{"compound": "hexagonal close-packed ruthenium", "method": "LDA", "calculated E_gap [eV]": 0.00, "observed": "band gap = 0 eV (a metal, no gap)"}
{"compound": "tetragonal Hg2ZnN2", "space_group": "No. 139", "system": "using the Cd2ZnN2 cell parameters", "method": "PBE", "N(E) within ~0.2 eV of EF [states/eV per atom]": 0.217}
{"compound": "Na2LaLuS4", "space_group": "C2/m", "method": "r2SCAN", "direction-averaged hole mass mh (harmonic mean) [m0]": 0.701}
{"compound": "hexagonal boron nitride", "system": "+5.4% [1-100]/[11-20] shear strain", "method": "LDA", "direction-averaged hole mass mh (harmonic mean) [m0]": 1.193}